- AlBaBO4 (Cm, monoclinic): the study of doping limits (r2SCAN, against HSE06's band edges) n-type doping limit below the conduction band minimum 0.91 eV
- Zr4N5 (C2/m, monoclinic), Cd interstitial (Cd_i): r²SCAN (remark: with one Zr atom pushed out of its site, with the framework broken) E_bind (single Cd interstitial) -1.90 eV
- FeMnB3(131) surface (Cmcm, orthorhombic): r²SCAN (remark: on (131), O next to B, H to B and Fe) r2SCAN dissociative adsorption energy of H2O (adjacent fragments) -1.06 eV
- Bi4GeSe7 (P-3m1, trigonal), Ni interstitial (Ni_i): r2SCAN+rVV10, against HSE06's band edges donor CTL below the CB minimum 0.24 eV, ionization energy of the deepest defect level, measured from the nearer band edge 0.24 eV
- Al3CoTa2 (R-3m, rhombohedral): r²SCAN K0 180 GPa
- dibromodichlorosilane (C2/c, monoclinic): HSE06 calculated minimum direct energy gap 5.94 eV, calculated electronic band gap Eg with SOC included 5.74 eV
- Zn2SiSe4 (I-42m), (100) surface: r²SCAN surface formation energy 0.37 J/m²
- IrNiZr(100) surface (Imma, orthorhombic), NM calculation: r²SCAN surface formation energy 2.31 J/m²
- TlAsO3 (R-3): r²SCAN G 23 GPa, modulus of elasticity in tension 55 GPa
- Pa3AuLi12Se16 (C2, monoclinic): r²SCAN magnetization M 0.00 Bohr magnetons per atom
- Y15Ag16ScSe32 (P1): HSE06 magnetization M 0.00 Bohr magnetons per atom
- Sn7Co2La3 (Cmmm, orthorhombic): PBEsol G 43 GPa, modulus of elasticity in tension 110 GPa
- Al6Nb18C12O (P-62m, hexagonal), NM calculation: r²SCAN calculated band-gap energy 0.00 eV
- BaCa2As2O8 (R-3, rhombohedral): a hybrid's calculation of manganese's light (HSE06 ΔSCF on r2SCAN+U's structure, scaled to measurement) Mn²⁺ photoluminescence (PL) energy 2.277 eV
- Hf4CuN2 (Cmcm): r²SCAN magnetization M 0.00 Bohr magnetons per atom
- AlLaCaO4 (Cmcm, orthorhombic): HSE06 magnetization M 0.00 Bohr magnetons per atom